Computed values

With MS2, we obtain for HfTiGe2 [Amm2] (remark: doubtful: it includes the strain energy of another functional's geometry) a heat of formation of -0.54 eV/atom.
With MACE-MPA-0 (machine-learned potential), we obtain for CoSi2 [I4/mmm] a heat of formation of -0.10 eV/atom. In experiments on CoSi2 (Fm-3m), the formation enthalpy is -100 kJ/mol.
Calculations on Sr2AgAuBi2 [P-6m2, #187] with optB88-vdW (remark: doubtful: it includes the strain energy of another functional's geometry) yield a heat of formation of -0.70 eV/atom.
Calculations on In2Ga8As5Sb5 [Cm, #8] with GGA-PBE (remark: doubtful: it includes the strain energy of another functional's geometry) yield a heat of formation of -0.21 eV/atom.
With r2SCAN meta-GGA, we obtain for ScTa2V [Pmm2, #25] (remark: doubtful: it includes the strain energy of another functional's geometry) a heat of formation of 0.27 eV/atom.
Calculations on TlNaCl2 [R-3m, #166] with GGA-PBE yield a heat of formation of -1.43 eV/atom.
Calculations on PbSi5C3Ge3 [P3m1, #156] with rev-vdW-DF2 yield a heat of formation of 0.17 eV/atom.
With GGA-PBEsol, we obtain for ZrVNiSi2 [I-4m2, #119] a heat of formation of -0.60 eV/atom.
With GGA-PBEsol, we obtain for HfSiO4 [P2] (remark: doubtful) a heat of formation of -3.10 eV/atom. Experiment gives HfSiO4 (I41/amd) a formation enthalpy of -2050 kJ/mol (powder, 298 K, drop solution calorimetry).
Calculations on GdNi3Al9 [R32, #155] with PBE+U yield a heat of formation of -0.52 eV/atom.
With r2SCAN+D4, we obtain for tellurium(II) chloride [P4_2/mnm, #136] a heat of formation of -0.37 eV/atom.
With r2SCAN meta-GGA, we obtain for Na2H6SeSO10 [P1] a heat of formation of -1.28 eV/atom.
Calculations on NiCuAl [P3m1, #156] with GGA-PBEsol yield a heat of formation of -0.23 eV/atom.
With rev-vdW-DF2, we obtain for PbVNAs [P3m1, #156] a heat of formation of -0.22 eV/atom.
Calculations on Hf2ZrTi2N5 [Imm2] with revTPSS (remark: doubtful: it includes the strain energy of another functional's geometry) yield a heat of formation of -1.81 eV/atom.
Calculations on SbTaBr8 [P2/m, #10] with optB88-vdW yield a heat of formation of -1.13 eV/atom.
With GGA-PBEsol, we obtain for NbOTe [Cmmm] (remark: doubtful: it includes the strain energy of another functional's geometry) a heat of formation of -1.26 eV/atom.
Calculations on TbFe4Sb8 [I4/mmm, #139] with GGA-PBE yield a heat of formation of 0.22 eV/atom.
With SevenNet-l3i5 (machine-learned potential), we obtain for Ta2CuNiAl8 [P4/mmm, #123] a heat of formation of -0.14 eV/atom.
Calculations on ordered Hf0.75Ti0.25N [Imm2, #44] with r2SCAN meta-GGA yield a heat of formation of -1.92 eV/atom.
Calculations on LaAuGe [P63mc] with MACE-MPA-0 (machine-learned potential) yield a heat of formation of -0.89 eV/atom.
With PBE+U, we obtain for Li4MnNi3O8 [R-3m, #166] a heat of formation of -1.73 eV/atom.
Calculations on ordered Ga0.75Al0.25As [Cm, #8] (46% unlike-species pairs, Cm ordering) with GGA-PBEsol yield a heat of formation of -0.33 eV/atom.
Calculations on IrSbFe2O6 [Cmc2_1, #36] with PBE+U yield a heat of formation of -1.31 eV/atom.
Calculations on InGaAsSb [Pmm2, #25] with GGA-PBE yield a heat of formation of -0.18 eV/atom.
Calculations on WTiMo2Se8 [Pm] with PET-MAD-S 1.6 (machine-learned potential) (remark: doubtful: it includes the strain energy of another functional's geometry) yield a heat of formation of -0.71 eV/atom.
Calculations on NbZrGeO6 [P3m1] with GGA-PBE yield a heat of formation of -2.31 eV/atom.
Calculations on GeTi2O6 [C222] with GGA-PBE yield a heat of formation of -2.51 eV/atom.
Calculations on In5GaSb6 [Pm, #6] with GGA-PBE yield a heat of formation of -0.12 eV/atom.
With GGA-PBE, we obtain for RuNi2Si6 [P-3m1, #164] a heat of formation of -0.34 eV/atom.
Calculations on ZrNb7 [P2/m, #10] with SevenNet-0 (machine-learned potential) yield a heat of formation of 0.05 eV/atom.
Calculations on TlGaSeTe [P3m1, #156] with DFT-LDA (remark: doubtful: it includes the strain energy of another functional's geometry) yield a heat of formation of -0.21 eV/atom.